Simulation summary

beta-iron monoselenide [P4/nmm]
functional: B3LYP
formation enthalpy: -0.60 eV per atom
measured: formation enthalpy = -75.3 kJ/mol (298 K)

Cs$_2$ZnSn$_3$Se$_8$ [P2$_1$2$_1$2$_1$]
functional: B3LYP
remark: it relaxed far from the starting structure
mean atomic volume: 40.4 Å³/atom
measured: volume = 32.44 Å³/atom (293 K, diffraction)

C15 LaIr$_2$
functional: r2SCAN0
mean atomic volume: 18.7 Å³/atom
measured: volume = 18.92 Å³/atom (diffraction)

Ba2BiFeS5 [Pnma]
functional: BLYP
formation enthalpy: -1.26 eV per atom

cubic calcium titanium trioxide [Pm$\bar{3}$m]
functional: revPBE
mean atomic volume: 11.9 Å³/atom
measured: CaTiO3 (Pnma): volume = 11.18 Å³/atom (diffraction)

Tl2SnS3 [C2/m]
functional: BLYP
formation enthalpy: -0.43 eV per atom

Nb2AlC MAX phase [P63/mmc]
functional: MS2
formation enthalpy: -0.55 eV per atom

LaNi$_{12}$B$_6$ [Cmc2$_1$]
functional: GGA-PBE
length of lattice vector a: 9.618 Å
lattice parameter b: 7.418 Å
lattice parameter c: 11.094 Å
measured: a = 9.598, b = 7.414, c = 11.075 Å (diffraction, on the paper's own axes)

sodium magnesium trifluoride [Pnma]
functional: RPBE
formation enthalpy: -3.12 eV per atom
measured: formation enthalpy = -1716 kJ/mol, or -3.557 eV/atom (298 K)

cristobalite-type BPO4 [I-4], on the r2SCAN+rVV10 structure
functional: r²SCAN
remark: of the electrons alone, at long wavelengths
refractive index (RI): 1.60
n$_{max}$ − n$_{min}$: 0.00818
measured: refractive index = 1.597 (high-cristobalite type, at 589 nm, mean index), size of the birefringence = 0.0056 (at 589 nm)

K3SmAs2S8 [C2/c], on the r2SCAN+rVV10 structure
functional: DD-RSH-CAM
remark: 4f levels left out
theoretical E$_g$ (direct): 3.97 eV
measured: band gap = 2.2 eV (UV/vis/NIR spectroscopy)

cubic potassium metaniobate
functional: BEEF-vdW
theoretical band gap: 1.55 eV